Computed values

Formula, Space group, Case, experiment, Functional, Result
lanthanum scandium oxide (LaScO₃), "P3m1, no. 156", at 2 GPa, LaScO3 (Pnma) at ambient pressure: band gap 6.0 eV (onset of optical conductivity), rSCAN, calculated direct band gap 4.293 eV
anatase titania, "I4₁/amd, no. 141", -, "band gap 3.2 eV (anatase, bulk value)", GW (G0W0@PBE), calculated energy gap 3.52 eV